Computed values

DFT-r2SCAN run on AmCl3 in P63/m finished: cell volume per atom = 25.3 Å3/atom [experiment: volume 24.86 Å³/atom (diffraction)]
DFT-r2SCAN run on Rb₃Ag₂HgF₉ in P3̄m1, No. 164 finished: cell volume per atom = 17.2 Å3/atom
DFT-r2SCAN run on YSc₂IO₈ in Cmmm, No. 65 finished: cell volume per atom = 12.6 Å3/atom
r²SCAN+rVV10 run on CsNa2CuBr4 in Cmcm finished: cell volume per atom = 29.0 Å3/atom
r²SCAN+rVV10 run on K2AuSb in Cmcm finished: cell volume per atom = 32.9 Å3/atom
DFT-r2SCAN run on NaZnPuO₅ in C2/c, No. 15 finished: cell volume per atom = 14.2 Å3/atom
DFT-r2SCAN run on Ba₂Si in Fm3̄m, No. 225 finished: cell volume per atom = 42.5 Å3/atom
r²SCAN+U run on YCu3Co4O12 in Im-3 finished: cell volume per atom = 8.9 Å3/atom
DFT-r2SCAN run on Sc6CrRh5 in Immm finished: cell volume per atom = 16.9 Å3/atom
r²SCAN+rVV10 run on La₇PS₅ in Cmcm, No. 63 finished: cell volume per atom = 26.1 Å3/atom
r²SCAN+U run on Ba₃Mn₂NbO₉ in C2/m, No. 12 finished: cell volume per atom = 12.9 Å3/atom
r²SCAN+rVV10 run on Y3BiTe in Pnma finished: cell volume per atom = 29.6 Å3/atom
DFT-r2SCAN run on TiVGa in P4/nmm, No. 129 finished: cell volume per atom = 14.9 Å3/atom
DFT-r2SCAN run on Ca₄PdAg in P4/mcc, No. 124 finished: cell volume per atom = 29.4 Å3/atom
r²SCAN+rVV10 run on Hg₂As₃Br in C2/c, No. 15 finished: cell volume per atom = 25.4 Å3/atom
r²SCAN+U run on Ti3TaO8 in P1 finished: cell volume per atom = 10.8 Å3/atom